With PBEsol, we obtain for the V<sub>O</sub><sup>×</sup> defect (site 3 of 4) in monoclinic BiNiLaBaO<sub>6</sub> (Cm) (cell size N<sub>atoms</sub> = 30) a calculated E<sub>gap</sub> (HOMO-LUMO) of 0.000 eV. Calculations on the Cu<sub>Al</sub><sup>×</sup> defect (site 1 of 5) in rhombohedral Al<sub>5</sub>CuTi (R3m) (cell size N<sub>atoms</sub> = 28) with HSE06 yield an average DOS within approximately ±0.4 eV of the Fermi level of 0.429 states/eV per atom. With HSE06, we obtain for the C<sub>N</sub> defect (site 3 of 3) in tetragonal ordered In<sub>0.8</sub>Al<sub>0.2</sub>N (I-4m2) (1 out of 25) (remark: doubtful: it includes the strain energy of another functional's geometry) an energy of substitution of 3.70 eV. With r2SCAN, we obtain for the (001) surface of monoclinic GaCuMg<sub>4</sub> (C2/c) (thickness t = 4.8 Å) a surface energy per unit area of 0.91 J m-2. With rVV10, we obtain for a two-dimensional structure of monoclinic SnVHf<sub>2</sub>S<sub>8</sub> (P2/m) (thickness 1 layer) a calculated band-gap energy of 0.00 eV. With r2SCAN, we obtain for the (100) surface of monoclinic Nb<sub>2</sub>SnBaO<sub>8</sub> (C2/m) (thickness t = 9.0 Å) a surface energy per unit area of 1.66 J m-2. Calculations on tetragonal InNi<sub>3</sub> (I4/mmm) with vdW-DF-C09 (remark: doubtful: it includes the strain energy of another functional's geometry) yield a ΔE<sub>f</sub> of 0.00 eV per atom. As measured, InNi3 (P63/mmc) has a formation enthalpy of -46.93 kJ/mol (298.15 K, experimental value quoted from Schmid). Calculations on the Y<sub>Sr</sub> defect in rhombohedral Al<sub>9</sub>CaSr<sub>2</sub> (R-3m) (1 out of 8) with WC (remark: doubtful: it includes the strain energy of another functional's geometry) yield an energy of substitution of -0.50 eV.